Within DFT (r2SCAN), Zn3SrBa2O6 in C2, monoclinic is found to have a volume of 16 Å³ per atom.
PbRhNb in F-43m, cubic was studied in SevenNet-l3i5+D3(BJ) (machine-learned potential), where its volume equals 20 Å³ per atom.
BaSrLa4Mg2O10 in I422 was studied in DFT (PBEsol), where its volume equals 15 Å³ per atom.
Within optB88-vdW, IrPtMo5Nb in Pmm2, orthorhombic is found to have a volume of 16 Å³ per atom.
Sc2B2AlN5 in R3m was studied in DFT (r2SCAN), where its volume equals 8 Å³ per atom.
AlCuNi in Cmcm, orthorhombic was studied in DFT (PBEsol), where its volume equals 12 Å³ per atom.
VTaAl6 in P4/mmm was studied in DFT (PBEsol), where its volume equals 15 Å³ per atom.
Na2In3BrCl4 in C2/m was studied in PET-MAD-S 1.6 (machine-learned potential), where its volume equals 28 Å³ per atom.
Hg4Mg2TeSSe4 in C2/m, monoclinic was studied in hybrid DFT (HSE06), where its volume equals 23 Å³ per atom.
Within DFT (r2SCAN), Nb2TiCN2 in Cm, monoclinic is found to have a volume of 11 Å³ per atom.
In6Au2CuPd3 in R-3, rhombohedral was studied in DFT (PBEsol), where its volume equals 20 Å³ per atom.
PdZrHg in P4/nmm, tetragonal was studied in DFT (PBEsol), where its volume equals 19 Å³ per atom.
Within DFT (LDA), SrBa2SO6 in Fm-3m, cubic (pressure: 4.5 GPa) is found to have a volume of 13 Å³ per atom.
TlRbSe in R3m, rhombohedral was studied in DFT (PBEsol), where its volume equals 36 Å³ per atom.
HgCdSr4As4 in Cm, monoclinic (biaxially strained by +0.5% in the (001) plane) was studied in DFT (PBEsol), where its volume equals 28 Å³ per atom.
Within MS1, Ta2CO in P3m1 is found to have a volume of 14 Å³ per atom.
Within rMS-RPBEl, calcium molybdate (CaMoO4) in I4_1/amd, tetragonal is found to have a volume of 16 Å³ per atom. As measured, CaMoO4 (I41/a) has a volume of 12.98 Å³/atom (diffraction).
TiNb3CN3 in P4mm, tetragonal was studied in DFT (PBEsol), where its volume equals 10 Å³ per atom.
Within PET-OMat-S (machine-learned potential), Nb3IrRu2 in P4/mmm is found to have a volume of 16 Å³ per atom.
Ta2Pd in P4/nmm was studied in DFT (r2SCAN), where its volume equals 17 Å³ per atom.
ZnCuPd2 in P4mm, tetragonal was studied in DFT (LDA), where its volume equals 13 Å³ per atom.
Co3VS4 in P-43m, cubic was studied in DFT (r2SCAN), where its volume equals 17 Å³ per atom.
HgCu2SiS2Se2 in Fmm2, orthorhombic was studied in PET-OMAD-S (machine-learned potential), where its volume equals 20 Å³ per atom.
Within DFT (PBEsol), Ag3Sc2 in I4/mmm, tetragonal (pressure: 5 GPa) is found to have a volume of 18 Å³ per atom.
TaTi3Mo4 in Pmmm was studied in HISS (remark: doubtful: it relaxed to a cell whose proportions differ from the given one's by over 8%), where its volume equals 16 Å³ per atom.
Within rSCAN, Ba2AsCl in R-3m, rhombohedral is found to have a volume of 37 Å³ per atom.
AlTa6Si in Pm-3, cubic was studied in MACE-MPA-0 (machine-learned potential), where its volume equals 17 Å³ per atom.
MnFeCaP2 in I-4m2, tetragonal was studied in DFT (PBEsol), where its volume equals 14 Å³ per atom.
Within SevenNet-l3i5 (machine-learned potential), SnPdBaSi2 in I4mm, tetragonal is found to have a volume of 23 Å³ per atom.
Zr2S in P6_3/mmc, hexagonal (uniaxial strain ∥ [0001]: -1.5%) was studied in GFN1-xTB (tight binding), where its volume equals 25 Å³ per atom.
GaCdSbSe in R3m, rhombohedral was studied in DFT (r2SCAN), where its volume equals 29 Å³ per atom.
Within MACE-MPA-0 (machine-learned potential), FeMnCo2Sc2Ge4 in C222, orthorhombic (remark: not the ground state) is found to have a volume of 15 Å³ per atom.